{"compound": "AlCoNbLi", "space_group": "No. 216", "system": "ε_[110] = -2.4%, uniaxial", "method": "DFT-LDA", "computed band-gap energy [eV]": 0.41}
{"compound": "BeCu2GeS4", "space_group": "Fmm2", "method": "DFT (PBEsol)", "remark": "doubtful: it relaxed to a cell whose proportions differ from the given one's by over 8%", "median optical transition energy [eV]": 4.681, "total energy with respect to the I-4-ordered phase [meV per atom]": 26.57}
{"compound": "Sn2Ge13Si", "space_group": "No. 156", "system": "applied [0001]–[11-20] shear of +3.6%", "method": "r2SCAN meta-GGA", "average nearest-neighbor distance ⟨dNN⟩ [Å]": 2.468, "shortest Si–X distance (X in the first shell) [Å]": 2.428, "maximum first-shell Si–neighbour separation r_max [Å]": 2.481}
{"compound": "Pd5Ru", "space_group": "No. 12", "method": "SOGGA", "cell volume per atom [A^3/atom]": 14.1}
{"compound": "C8H2F4S4", "space_group": "No. 12", "system": "external pressure of 4.5 GPa", "method": "r2SCAN+D4", "mh* (harmonic average over directions) [m₀]": 1.345}
{"compound": "Cu2MnTeO6", "space_group": "No. 146", "method": "DFT (PBEsol)", "DOS near EF (about ±0.2 eV) [states/eV per atom]": 0.554, "spin polarization near the Fermi level [%]": 40.58, "largest single-site spin moment (m_max) [Bohr magnetons]": 2.916}
{"compound": "MnZn3O4", "space_group": "No. 47", "method": "DFT (PBEsol)", "G_VRH [GPa]": 59.36, "Young's modulus (Voigt–Reuss–Hill average) [GPa]": 160.5, "largest single-site spin moment (m_max) [Bohr magnetons]": 4.166, "Poisson's ratio from the Hill-averaged bulk and shear moduli": 0.352, "vL (polycrystal) [km s⁻¹]": 6.283, "transverse sound velocity vt of the polycrystalline aggregate [km s⁻¹]": 3.003}
{"compound": "Bi2Sr2O2Se3", "space_group": "No. 12", "system": "external pressure of 4 GPa", "method": "r2SCAN meta-GGA", "cell volume per atom [A^3/atom]": 23.0, "expt.": "Bi2Sr2O2Se3 (P21/c) at ambient pressure: volume 24.33 Å³/atom (295 K, diffraction)"}
{"compound": "C6H16Cu2N2O12", "space_group": "No. 2", "system": "external pressure of 1.5 GPa", "method": "EV93", "computed band-gap energy [eV]": 0.46}
{"compound": "Al5Co2Ti", "space_group": "No. 139", "method": "r2SCAN meta-GGA", "cell length a [Å]": 3.880, "c [Å]": 14.36, "mass density [g/cm3]": 4.618, "average nearest-neighbor distance ⟨dNN⟩ [Å]": 2.472}
{"compound": "Bi2BaO6", "space_group": "No. 15", "method": "SevenNet-0 (machine-learned potential)", "remark": "without LO-TO splitting", "highest Γ-point phonon frequency [1/cm]": 549}
{"compound": "Cu4MgCaSr2Sb4", "space_group": "No. 12", "system": "biaxially strained by +1% in the (001) plane", "method": "PET-OMAD-S (machine-learned potential)", "cell volume per atom [A^3/atom]": 23.1}
{"compound": "Ti2PSb", "space_group": "No. 194", "method": "PET-MAD-S 1.6 (machine-learned potential)", "E_f [eV atom⁻¹]": -1.02}
{"compound": "Rh3TiZr2", "space_group": "No. 71", "method": "DFT (PBEsol)", "cell volume per atom [A^3/atom]": 16.7}
{"compound": "In5GaAlN7", "space_group": "R3m", "system": "-1.5% uniaxial strain along [0001]", "method": "r2SCAN meta-GGA", "electron effective mass [m₀]": 0.13}
{"compound": "C6H8I4Hg2N2", "space_group": "No. 2", "system": "external pressure of 4 GPa", "method": "PET-OMat-S+D3(BJ) (machine-learned potential)", "cell volume per atom [A^3/atom]": 14.2}